{"formula": "In2O3", "sg": "Pbcn", "case": "-0.75% uniaxial strain along [010]", "xc": "DFT (PBEsol)", "remark": "without LO-TO splitting", "maximum zone-center phonon frequency (no LO-TO splitting) [cm⁻¹]": 600, "measured": "unstrained In2O3 (cubic bixbyite, Ia-3): highest zone-centre phonon 628 cm⁻¹ (powder, 300 K, Raman scattering)"}
{"formula": "TiCu", "sg": "Pmma, #51", "xc": "DFT-LDA", "magnetic moment [μB/atom]": 0.01}
{"formula": "Al₃Bi₂SbO₆", "sg": "C2/m, #12", "xc": "MACE-MPA-0 (machine-learned potential)", "bulk modulus B [GPa]": 158}
{"formula": "NbNiCuAl", "sg": "F-43m, #216", "xc": "r2SCAN-L", "formation enthalpy [eV atom⁻¹]": -0.28}
{"formula": "Y3Lu5O4", "sg": "C2", "xc": "r2SCAN+D3(BJ)-ATM", "formation enthalpy [eV atom⁻¹]": -2.04}
{"formula": "MoAl₂", "sg": "Cmmm, #65", "xc": "HSE12s", "remark": "without LO-TO splitting", "maximum zone-center phonon frequency (no LO-TO splitting) [cm⁻¹]": 427}
{"formula": "KCs₂F₃", "sg": "I4/mmm, #139", "xc": "DFT-LDA", "remark": "doubtful: it relaxed to a cell whose proportions differ from the given one's by over 8%", "formation enthalpy [eV atom⁻¹]": -2.52}
{"formula": "Zr₃CuZn₂", "sg": "P4/mmm, #123", "case": "using the Ti₃CuZn₂ cell parameters", "xc": "AM05", "average DOS within approximately ±0.2 eV of the Fermi level [states/eV per atom]": 0.752}